## Zn3TeO6 (R-3)
r²SCAN results
bulk modulus: 138 GPa

## Ni16Be8Si8H (I4mm), no spin
r²SCAN results
density: 6.49 g/cm³
cohesive energy: 4.84 eV/atom
states at Fermi level: 0.359 per eV per atom

## ScHf2TaC4 (R-3m)
r²SCAN results
density: 10.79 g/cm³
energy above competing phases: 60 meV/atom
cohesive energy: 7.79 eV/atom
states at Fermi level: 0.21 per eV per atom

## Tl$_{3}$CsF$_{4}$ (Pm)
DD-RSH-CAM with spin-orbit coupling results
computed band gap: 4.16 eV

## CaSb$_{2}$O$_{4}$ (P4$_{2}$/mbc)
r²SCAN results
mean surface energy of the equilibrium shape: 0.42 J/m²
share of the equilibrium shape on its main form of face: 60 %
flatness of the equilibrium shape: 1
elongation of the equilibrium shape: 1.41
sphericity of the equilibrium shape: 0.89
formation energy of a 5 nm particle: -1.903 eV per atom

## SnAuAsTe (R3m)
r²SCAN+rVV10 results
density: 7.21 g/cm³
cohesive energy: 3.22 eV/atom
states at Fermi level: 0.266 per eV per atom

## PbPt$_{4}$Sb$_{3}$(10$\bar{1}$0) surface (P6$_{3}$/mmc), slab: large
BEEF-vdW, on RPBE's structures results
adsorption energy of H by BEEF-vdW: 0.00 eV

## ilmenite-type TaLiO$_{3}$
r²SCAN+rVV10 results
shear modulus: 44 GPa
Young's modulus: 114 GPa
experiment: TaLiO3 (R3c): Young's modulus 200 GPa (approximate value); TaLiO3 (trigonal, R3c): shear modulus 92.02 GPa (298 K, Hill average of single-crystal elastic constants)

## AlGaO$_{3}$ (R3c)
HSE results
computed least direct gap: 6.01 eV
density: 5.33 g/cm³
energy above competing phases: 20 meV/atom
experiment: AlGaO3 (alloy, R-3c): band gap 6.45 eV (film, XPS energy-loss onset)

## double perovskite CaSr$_{2}$TeO$_{6}$
HSE results
volume: 13.9 Å³ per atom
experiment: volume 13.91 Å³/atom (diffraction)

## Ba2Nb2O5N (P4/mmm)
GGA-PBEsol results
surface energy of the lowest termination of the easiest face: 0.64 J/m²
work function of the lowest termination of the easiest face: 1.23 eV

## InBiO$_{3}$ (R$\bar{3}$)
r²SCAN+rVV10 results
volume: 15.6 Å³ per atom
experiment: InBiO3 (Pna21): volume 13.99 Å³/atom (diffraction)

## InAsO3 (Pnma)
r²SCAN, without spin-orbit coupling, at 300 K results
density-of-states mass of the electrons: 1.35 mₑ
density-of-states mass of the holes: 4.09 mₑ

## YAl3C3 (Pbca)
r²SCAN results
formation energy: -0.43 eV per atom

## ZnCo$_{3}$B$_{2}$(11$\bar{2}$0) surface (P6/mmm), ISPIN = 1
r²SCAN results
surface energy: 2.10 J/m²

## Heusler Co2TiAl (Fm-3m)
r²SCAN results
net magnetic moment: 0.00 μB per atom
experiment: saturation moment per atom 0.177 μB (at 4.2 or 5 K)

## BaRh2P4 (I4/mmm)
r²SCAN results
formation energy: -0.88 eV per atom

## defect pyrochlore TaCsTeO$_{6}$(013) surface (Imma)
r²SCAN results
remark: may be polar
surface energy: 1.19 J/m²

## Al$_{12}$Cd$_{4}$BaTe$_{3}$Se$_{6}$S$_{12}$ (Fmm2)
r²SCAN results
formation energy: -1.07 eV per atom

## Nd$_{5}$NSe$_{4}$ (P2$_{1}$/m)
r²SCAN results
shear modulus: 43 GPa
Young's modulus: 108 GPa

## InBiF$_{8}$ (P$\bar{1}$)
DD-RSH-CAM results
computed band gap by DD-RSH-CAM: 8.11 eV

## Al$_{2}$NiCa (Cmcm)
r²SCAN+rVV10 results
mean energy of a set of vacancies: 1.89 eV

## IrS2 (P-3m1), (0001) surface
optB86b-vdW results
surface energy: 0.29 J/m²

## Hf$_{4}$Lu$_{2}$BaS$_{12}$ (P$\bar{1}$)
DD-RSH-CAM with spin-orbit coupling results
computed band gap: 2.88 eV

## BiGa$_{15}$As$_{16}$ (I$\bar{4}$3m)
r²SCAN results
formation energy: -0.38 eV per atom

## Ni$_{2}$Cs$_{4}$Te$_{5}$S (Pm)
evGW0 results
computed band gap: 1.15 eV

## WPb$_{2}$O$_{5}$ (C2/m)
r²SCAN results
shear modulus: 16 GPa
Young's modulus: 42 GPa

## CaNiZn2 (Cmcm), (010) surface, no spin
r²SCAN results
surface energy: 0.80 J/m²

## Bi$_{9}$Pb$_{8}$Te$_{9}$ (Imm2)
r²SCAN+rVV10 results
density: 8.70 g/cm³
energy above competing phases: 35 meV/atom
cohesive energy: 2.99 eV/atom
states at Fermi level: 0.17 per eV per atom

## TaHf$_{2}$CsS$_{6}$ (P6$_{3}$/mcm)
r²SCAN results
volume: 28.8 Å³ per atom

## C4H4O4N4 (Pna21)
r²SCAN+rVV10 results
shear modulus: 7 GPa
Young's modulus: 17 GPa

## Pd$_{7}$Fe$_{2}$ (P$\bar{3}$1m)
r²SCAN results
density: 10.91 g/cm³
energy above competing phases: 43 meV/atom
cohesive energy: 4.34 eV/atom
states at Fermi level: 0.64 per eV per atom